The (10-10) surface of MgYGa (P-62m) (6.2 Å film) was studied in DFT (r2SCAN), where its WF equals 3.01 eV.
Within DFT-PBEsol, a film with its surfaces parallel to the (0001) planes of In (~8 Å thick) is found to have a WF of 3.98 eV.
The (10-10) surface of AgCu2 (P-3m1, No. 164) (slab thickness = 11.7 Å) was studied in DFT (LDA), where its WF equals 4.92 eV.
Within r2SCAN+rVV10, a two-dimensional structure of rhombohedral graphite (C) (4-layer) (remark: doubtful) is found to have a WF of 4.33 eV. Measurements on C (graphene monolayer, P63/mmc) find a work function of 4.4 eV (monolayer, UPS).
Within r2SCAN+rVV10, the (110) surface of CsCl-type ScAg (slab thickness = 14.4 Å) is found to have a WF of 3.81 eV.
A film with its surfaces parallel to the (001) planes of TiSi2 (ca. 9 Å thick, outermost titanium exchanged for tantalum) was studied in SCAN, where its WF equals 4.25 eV.
Within DFT-PBEsol, the (001) surface of V2NbTa2C5 (Immm) (7.7 Å film) is found to have a WF of 4.24 eV.
The (111) surface of Mo (slab thickness = 9.9 Å) was studied in DFT-PBE, where its WF equals 4.01 eV. Experiment gives it a work function of 4.36 eV (bcc, single crystal, (111) face).
Within PW91, the (100) surface of PtCdPb (P4/nmm) (14.2 Å film) is found to have a WF of 4.08 eV.
The (110) surface of ordered Ta0.5Nb0.5C (P4/mmm, No. 123) (slab thickness = 4.4 Å) was studied in DFT-PBEsol, where its WF equals 3.43 eV.
Within DFT-PBEsol, the (010) surface of PtNiGeSi (Pmc21, No. 26) (slab thickness = 17.7 Å) is found to have a WF of 4.77 eV.
Within PBE+D3, a sheet of CuSn3O4 (remark: doubtful) is found to have a WF of 4.51 eV.
A sheet of NbSSe (P-3m1) (4 layers) was studied in PBE+D3(BJ), where its WF equals 5.61 eV.
Within RPBE, a sheet of MoSTe (R3m) (3 layers) (remark: doubtful) is found to have a WF of 3.23 eV.
Within DFT-PBEsol, the (010) surface of Ga2AsCl (Pmn21, No. 31) (slab thickness = 8.4 Å) (remark: doubtful: the cell's symmetry or starting geometry may have kept it from a lower structure) is found to have a WF of 5.44 eV.
The (10-11) surface of OsPt4 (R-3m, No. 166) (slab thickness = 4.8 Å) was studied in DFT-PBEsol, where its WF equals 5.65 eV.
Within DFT (r2SCAN), the (100) surface of HfW (Cmmm, No. 65) (slab thickness = 6.7 Å) is found to have a WF of 3.61 eV.
A film with its surfaces parallel to the (0001) planes of Al (~12 Å thick) was studied in DFT-PBE, where its WF equals 4.04 eV.
The (100) surface of ordered ZrSi0.5Ge0.5 (Pmn21, No. 31) (slab thickness = 11.5 Å) was studied in DFT (LDA), where its WF equals 3.78 eV.
Within DFT (LDA), the (10-10) surface of Mg2PtSi (P63/mmc, No. 194) (slab thickness = 11.1 Å) is found to have a WF of 3.48 eV.
Within DFT-PBEsol, a film with its surfaces parallel to the (110) planes of CoAl (~8 Å thick) is found to have a WF of 4.94 eV.
The (110) surface of fluorite-type CoSi2 (slab thickness = 15.0 Å) was studied in DFT-PBEsol, where its WF equals 4.97 eV. When CoSi2 (Fm-3m) is measured, the work function is 4.55 eV (polycrystal).
The (100) surface of PtNiSi2 (Pmn21, No. 31) (slab thickness = 7.0 Å) was studied in DFT-PBEsol, where its WF equals 4.87 eV.
The (010) surface of CSi4 (C2/m, No. 12) (slab thickness = 5.2 Å) was studied in DFT (r2SCAN), where its WF equals 4.66 eV.